{"compound": "YAP (YAlO3)", "method": "HSE", "volume [Å³/atom]": 10.1, "experiment": "YAlO3 (P63/mmc): volume = 12.34 Å³/atom (diffraction)"}